| Formula | Space group | System | Theory | Remark | Result | observed |
|---|---|---|---|---|---|---|
| Sr2AgGa | P4/mmm | - | r2SCAN | - | a-axis length 3.841 Å; unit-cell edge length c 8.014 Å; mass density 4.955 g/cc; average distance from each atom to its closest neighbor 3.369 Å; min. internuclear distance 3.363 Å | - |
| MgAg2GaF7 | Imma | Cl substituting for F (next to 1 Ga), 1 in 28 | HSE06 | - | a-axis length 7.329 Å; b-axis length 10.35 Å; unit-cell edge length c 7.874 Å; mean dopant–nearest-neighbour distance 2.394 Å; relative change in mean atomic volume 2.244 % | - |
| MnCoO4 | C2/m | - | r2SCAN+D3(BJ) | - | a-axis length 10.14 Å; b-axis length 2.835 Å; unit-cell edge length c 4.861 Å | - |
| CsFeF4 | Pbcm | - | PBEsol | not the ground state | a-axis length 6.451 Å; b-axis length 7.803 Å; unit-cell edge length c 7.883 Å | - |
| SrRh2O6 | P-31m | - | r2SCAN | - | a-axis length 5.184 Å; unit-cell edge length c 5.337 Å | - |
| Cd5S3Te2 | Cm | Br_Te center, 1 in 6 | r2SCAN | - | a-axis length 7.512 Å; b-axis length 21.93 Å; unit-cell edge length c 4.342 Å; average distance from the impurity site to the 4 nearest atoms 2.924 Å; relative change in mean atomic volume 0.828 % | - |
| TiMoNi4Si9 | Cm | Co_Ni center (site 4 of 4), 1 in 12 | r2SCAN | - | a-axis length 6.537 Å; b-axis length 3.774 Å; unit-cell edge length c 17.04 Å; average distance from the impurity site to the 8 nearest atoms 2.311 Å; relative change in mean atomic volume -0.263 % | - |
| Zr3Co4Ge4 | C2/m | Fe_Co center, 1 in 12 | r2SCAN | - | a-axis length 7.609 Å; b-axis length 12.97 Å; unit-cell edge length c 3.924 Å; average distance from the impurity site to the 10 nearest atoms 2.658 Å; relative change in mean atomic volume 2.089 % | - |
| TiW2Mn | F-43m | Fe_Mn center, 1 in 8 | r2SCAN | - | a-axis length 6.143 Å; average distance from the impurity site to the 8 nearest atoms 2.663 Å; relative change in mean atomic volume -0.070 % | - |
| MgMnRh2 | P4/mmm | Cr substituting for Mn, 1 in 8 | PBEsol | - | a-axis length 4.286 Å; unit-cell edge length c 2.987 Å; average distance from the impurity site to the 8 nearest atoms 2.603 Å; relative change in mean atomic volume 0.092 % | - |
| LaCoC | P4_2/mmc | - | r2SCAN | - | a-axis length 3.646 Å; unit-cell edge length c 7.745 Å | - |
| ZrIr2 | I41/amd | Nb substituting for Zr, 1 in 8 | r2SCAN | - | a-axis length 3.947 Å; unit-cell edge length c 24.76 Å; average distance from the impurity site to the 12 nearest atoms 2.840 Å; relative change in mean atomic volume -0.752 % | - |
| Ta2WMoN4 | P2/m | - | r2SCAN | - | a-axis length 4.923 Å; b-axis length 2.908 Å; unit-cell edge length c 5.793 Å | - |
| AuInO2 | R-3m | - | r2SCAN | - | a-axis length 3.325 Å; unit-cell edge length c 18.58 Å; mass density 9.630 g/cc; average distance from each atom to its closest neighbor 2.085 Å; average distance from In to its 6 nearest neighbors 2.185 Å | - |
| WPt6Cu | P4/mmm | Au_Cu center, 1 in 4 | r2SCAN | - | a-axis length 3.948 Å; unit-cell edge length c 7.711 Å; average distance from the impurity site to the 12 nearest atoms 2.827 Å; relative change in mean atomic volume 1.249 % | - |
| tricobalt nitride (Co3N) | P6_322 | Fe_Co center, 1 in 18 | PBEsol | - | a-axis length 4.467 Å; unit-cell edge length c 4.278 Å; average distance from the impurity site to the 2 nearest atoms 1.865 Å; relative change in mean atomic volume 0.264 % | - |
| hafnium trisulphide (HfS3) | P2_1/m | - | r2SCAN+rVV10 | - | a-axis length 5.102 Å; b-axis length 3.596 Å; unit-cell edge length c 8.987 Å; angle β between the conventional lattice vectors a and c 97.43 degrees | a = 5.114, b = 3.608, c = 8.974 Å (monoclinic ZrSe3-type, powder XRD, on the paper's own axes) |
| HfRh4Zn2Al | P4/mmm | Cd_Al center, 1 in 4 | r2SCAN | - | a-axis length 4.323 Å; unit-cell edge length c 6.139 Å; average distance from the impurity site to the 8 nearest atoms 2.689 Å; relative change in mean atomic volume 1.372 % | - |
| chalcopyrite zinc germanium diarsenide | - | Si_As center, 1 in 16 | r2SCAN | - | a-axis length 5.653 Å; unit-cell edge length c 11.24 Å; average distance from the impurity site to the 4 nearest atoms 2.388 Å; relative change in mean atomic volume -0.366 % | - |
| Sc4C3 | I-43d | Mn_Sc center, 1 in 16 | r2SCAN | - | a-axis length 7.180 Å; average distance from the impurity site to the 3 nearest atoms 2.001 Å; relative change in mean atomic volume -1.054 % | - |
| MgY2CoC | P4/mmm | Pd substituting for Co, 1 in 6 | r2SCAN | - | a-axis length 5.075 Å; unit-cell edge length c 3.712 Å; average distance from the impurity site to the 2 nearest atoms 2.028 Å; relative change in mean atomic volume 1.415 % | - |
| La2Ir4Ge3Si | C222 | Zn_Ge center (4-fold site), 1 in 9 | r2SCAN | - | a-axis length 6.021 Å; b-axis length 6.012 Å; unit-cell edge length c 10.20 Å; average distance from the impurity site to the 4 nearest atoms 2.504 Å; relative change in mean atomic volume -0.094 % | - |
| LuAuAl | P31m | In_Al center, 1 in 9 | r2SCAN | - | a-axis length 7.181 Å; unit-cell edge length c 4.042 Å; average distance from the impurity site to the 12 nearest atoms 3.079 Å; relative change in mean atomic volume 1.170 % | - |
| Mg2Zn2S3Te | Cm | Al_Mg center (next to 2 S and 2 Te), 25% Al | r2SCAN | - | a-axis length 13.24 Å; b-axis length 4.099 Å; unit-cell edge length c 6.971 Å; average distance from the impurity site to the 4 nearest atoms 2.455 Å; relative change in mean atomic volume -0.122 % | - |